{"compound": "hexagonal sodium bismuthide", "space_group": "P6₃/mmc", "method": "MACE-MPA-0+D3(BJ) (machine-learned potential)", "volume per atom [Å3/atom]": 29.6}
{"compound": "aluminum antimonide", "space_group": "P4/mmm", "method": "r²SCAN", "volume per atom [Å3/atom]": 25.5, "experimental value": "AlSb (F-43m): volume 28.86 Å³/atom (diffraction)"}
{"compound": "C₂CoLu₂Ru", "space_group": "Pmmm", "method": "PBE", "volume per atom [Å3/atom]": 14.8}
{"compound": "cobalt aluminide", "space_group": "Cm", "method": "SevenNet-0 (machine-learned potential)", "volume per atom [Å3/atom]": 12.2}
{"compound": "InO₃W", "space_group": "Pm-3m", "system": "+1.5% [001] uniaxial strain", "method": "PBEsol", "volume per atom [Å3/atom]": 12.5}
{"compound": "SiO2", "space_group": "P6322", "method": "non-SCC DFTB (tight binding)", "volume per atom [Å3/atom]": 14.7, "experimental value": "SiO2 (P3221): volume 12.55 Å³/atom (diffraction)"}
{"compound": "Li₂NbO₆Ta", "space_group": "R3", "system": "R3-ordered, unlike-pair fraction 100%", "method": "PBE", "volume per atom [Å3/atom]": 10.8}
{"compound": "ordered Sn₀.₅Ge₀.₅Se", "space_group": "Pmn2₁", "method": "rev-vdW-DF2", "volume per atom [Å3/atom]": 25.4}